First-principles data

## GdC2 (I4/mmm)
r2SCANh results
μ_spin(Gd): 6.97 μ_B

## alpha-MoO3 (Pnma)
LDA results
unit-cell parameter a: 13.693 Å
b-axis length: 3.667 Å
c: 3.819 Å
observed: a = 13.86, b = 3.697, c = 3.962 Å (diffraction, on the paper's own axes)

## monoclinic lead(II) chromate
SCAN results
orientation-averaged shear modulus G: 22.1 GPa
isotropic Young's modulus: 57.9 GPa
orientation-averaged Poisson's ratio: 0.309
stiffness matrix element C11: 115 GPa
stiffness matrix element C12: 22.7 GPa
stiffness matrix element C13: 31.4 GPa

## Ca4GdO(BO3)3 (Cm)
PBE results
static relative permittivity: 12
observed: static permittivity = 10.5 (along a, free permittivity ε11)

## Cd2SrSb2 (P-3m1, #164)
PBE0 results
unit-cell parameter a: 4.750 Å
c: 7.878 Å
observed: a = 4.709, c = 7.822 Å (diffraction)

## Zn2CaP2 (P-3m1, #164), structure relaxed at the r²SCAN level
G₀W₀@r2SCAN, plus r2SCAN's shift by spin-orbit coupling results
calculated direct gap Eg^dir: 2.03 eV

## Rb2CuCl4 (rubidium tetrachlorocuprate(II)) (Cmce, #64)
BEEF-vdW results
orientation-averaged shear modulus G: 6.92 GPa
isotropic Young's modulus: 17.8 GPa
orientation-averaged Poisson's ratio: 0.285
stiffness matrix element C11: 33.6 GPa
stiffness matrix element C12: 9.3 GPa
stiffness matrix element C13: 9.2 GPa

## scheelite-type BaWO4 (I41/a)
BLYP results
V/N: 18 Å³/atom